DFT results

PET-OMAD-S (machine-learned potential) predicts that tetragonal TiSnS4 [I-4] has a volume of 25.7 Å3/atom.

PET-MAD-S 1.6 (machine-learned potential) predicts that tetragonal WIr2Ag [P4/mmm] has a volume of 15.4 Å3/atom.

MACE-MPA-0 (machine-learned potential) gives TiIrAl [I4mm] a volume of 15.1 Å3/atom.

Tersoff (force field) predicts that α-BeO (P = 5 GPa) has a volume of 7.2 Å3/atom. Experiment gives BeO (P63mc) at ambient pressure a volume of 6.90 Å³/atom (diffraction).

PET-OMAD-S+D3(BJ) (machine-learned potential) gives trigonal SrGaGeH [P3m1] (+0.5% (0001) biaxial strain) a volume of 17.7 Å3/atom.

r2SCAN meta-GGA gives SrGa4 [I4/mmm] a volume of 20.9 Å3/atom. As measured, it has a volume of 21.22 Å³/atom (120 K, diffraction).

DFT-LDA gives L11 PtCu [R-3m] a volume of 13.1 Å3/atom.

revPBE gives cubic IrPd3 [Pm-3m] a volume of 15.2 Å3/atom.

PET-OMAD-S (machine-learned potential) gives zinc-blende SnGe a volume of 28.5 Å3/atom.

DFT (PBE) gives δ-AuSn a volume of 23.9 Å3/atom. In experiments on it, the volume is 22.35 Å³/atom (diffraction).

r2SCAN meta-GGA gives fluorite-type PtSn2 [Fm-3m] (+1.5% uniaxial strain along [111]) a volume of 22.8 Å3/atom. Experimentally, unstrained PtSn2 (Fm-3m) has a volume of 22.19 Å³/atom (diffraction).

PET-OMAD-S (machine-learned potential) predicts that cubic Sc3PbC [Pm-3m] has a volume of 18.3 Å3/atom.

PET-OMat-S (machine-learned potential) gives cubic Na4Cl3F [Pm-3m] a volume of 21.0 Å3/atom.

DFT-LDA gives cubic Ag [Fm-3m] a volume of 16.1 Å3/atom. When Ag (Fm-3m) is measured, the volume is 17.06 Å³/atom (diffraction).

DFT (PBEsol) gives zinc-blende CdSe [F-43m] a volume of 28.2 Å3/atom. Experiment gives CdSe (P63mc) a volume of 28.05 Å³/atom (diffraction).

DFT (PBE) predicts that rock-salt ZrN has a volume of 12.2 Å3/atom. Experiment gives it a volume of 11.99 Å³/atom (diffraction).